Q: What does DFT-PBEsol give for wurtzite aluminum arsenide (P63mc)?
A: The calculated band-gap energy is 1.60 eV.
When AlAs (F-43m) is measured, the band gap is 2.17 eV (298 K).

Q: What does DFT-PBE give for the (110) NiCu5 surface (C2/m) (9.8 Å thick)?
A: The calculated band-gap energy is 0.00 eV.

Q: What does DFT-PBEsol give for the (110) Ta2WRu surface (P4/mmm) (4.5 Å thick)?
A: The calculated band-gap energy is 0.00 eV.

Task: estimate the DFT-PBEsol result for NaLiCrO4 (Cmcm).
Answer: calculated band-gap energy 2.60 eV

Q: What does PBE+rVV10L give for a 2D sheet of Bi2Sb2Se3Te3 (Pm) (number of layers: 1)?
A: The calculated band-gap energy is 0.77 eV.

Q: What does DFT (LDA) give for the (110) surface of Fe3CoB2 (Fmm2) (5.4 Å film)?
A: The calculated band-gap energy is 0.00 eV.

Q: What does DFT-PBE give for ordered MgSe0.4Te0.6 (C2/m)?
A: The calculated band-gap energy is 0.80 eV.

Task: estimate the DFT (LDA) result for a 2D sheet of BiSbSeTe2 (Pm) (layer count 2).
Answer: calculated band-gap energy 0.33 eV

Task: estimate the DFT-PBEsol result for the (111) L12 trinickel aluminide surface (4.1 Å thick).
Answer: calculated band-gap energy 0.00 eV
In experiments on bulk Ni3Al (Cu3Au type, Pm-3m), the band gap is 0 eV (a metal, no gap).

Task: estimate the HSEsol result for the (11-20) ordered Mg0.5Zn0.5O surface (R3m) (9.8 Å thick).
Answer: calculated band-gap energy 3.39 eV
As measured, Mg0.5Zn0.5O (alloy) has a band gap of 4.5 eV (film, metastable solid solution).

Task: estimate the DFT (r2SCAN) result for the (11-20) SnSi2 surface (P-3m1) (slab thickness 4.1 Å, H-passivated).
Answer: calculated band-gap energy 2.23 eV

Task: estimate the DFT (LDA) result for a 2D sheet of Sb2Se2Te (R3m) (layer count 3) (remark: doubtful: the gap is so narrow that the bands may be crossed or inverted).
Answer: calculated band-gap energy 0.06 eV

Q: What does non-SCC DFTB+LJ (tight binding) give for a sheet of r-BN (R3m) (3 layers)?
A: The calculated band-gap energy is 3.94 eV.
In the lab, BN (R3m) shows an optical gap of 6.15 eV (film, 1 layer, 4 K, deep-UV reflectance contrast).

Q: What does PBEsol+D3(BJ) give for a sheet of CuInTe2 (P-4m2) (3 layers)?
A: The calculated band-gap energy is 0.25 eV.
When bulk CuInTe2 (I-42d) is measured, the band gap is 1.0 eV.

Task: estimate the HSE06@PBE result for the (11-20) InAlPSb surface (R3m) (8.6 Å thick).
Answer: calculated band-gap energy 1.71 eV

Task: estimate the DFT-PBEsol result for SiGe2N4 (P21/m).
Answer: calculated band-gap energy 2.85 eV

Q: What does DFT (r2SCAN) give for the (311) CoCu2 surface (Fm-3m) (6.6 Å thick)?
A: The calculated band-gap energy is 0.00 eV.

Task: estimate the AM05 result for hexagonal Ti3Sn.
Answer: calculated band-gap energy 0.00 eV

Task: estimate the vdW-DF-cx result for MnP-type tungsten phosphide.
Answer: calculated band-gap energy 0.00 eV
Measurements on it find a band gap of 0 eV (a metal, no gap).

Task: estimate the HSE06@PBE result for the (11-20) ordered ZnSe0.5Te0.5 surface (P3m1) (6.2 Å thick).
Answer: calculated band-gap energy 2.95 eV
In the lab, bulk ZnSe0.5Te0.5 (alloy, F-43m) shows a band gap of 2.3 eV.

Q: What does HSE06@PBE give for the (100) surface of orthorhombic MgGeN2 (Pna21) (13.7 Å film)?
A: The calculated band-gap energy is 2.77 eV.
Experimentally, MgGeN2 (Pna21) has a band gap of 4.28 eV (film, optical transmittance).

Q: What does hybrid DFT (HSE06) give for Pb2SnSe3 (Immm)?
A: The calculated band-gap energy is 0.32 eV.
Experiment gives Pb2SnSe3 (alloy, Fm-3m) a band gap of 0.1 eV (film, doped, 2 K, infrared Landau-level magneto-spectroscopy).

Task: estimate the hybrid DFT (HSE06) result for the (100) surface of SnSi2Ge3 (Pmn21) (8.1 Å film, hydrogen-capped).
Answer: calculated band-gap energy 1.84 eV

Q: What does HSE06@PBE give for yttrium orthoaluminate (R32)?
A: The calculated band-gap energy is 5.90 eV.

Q: What does HSE06@PBE give for InGaC3N6 (R3c)?
A: The calculated band-gap energy is 3.18 eV.

Task: estimate the hybrid DFT (HSE06) result for a 2D sheet of SnBiSbSe4 (R3m) (number of layers: 1).
Answer: calculated band-gap energy 0.80 eV

Task: estimate the DFT (LDA) result for AlGa3P3As (Amm2).
Answer: calculated band-gap energy 1.18 eV

Task: estimate the WC result for a thin film exposing the (110) face of ScNbGa2 (thickness ≈ 8 Å).
Answer: calculated band-gap energy 0.00 eV

Q: What does r2SCAN+rVV10 give for a 2D sheet of indium oxybromide (Pmmn) (layer count 2)?
A: The calculated band-gap energy is 2.76 eV.

Task: estimate the revPBE+D3(BJ) result for In5GaAl2P8 (Fmm2).
Answer: calculated band-gap energy 1.42 eV

Task: estimate the hybrid DFT (HSE06) result for a 2D sheet of orthorhombic silicon phosphide (Cmc21) (layer count 2).
Answer: calculated band-gap energy 2.24 eV
As measured, bulk SiP (Cmc21) has a band gap of 1.71 eV.

Task: estimate the optB86b-vdW result for the (010) surface of HgP4 (P21/c) (15.6 Å film).
Answer: calculated band-gap energy 0.51 eV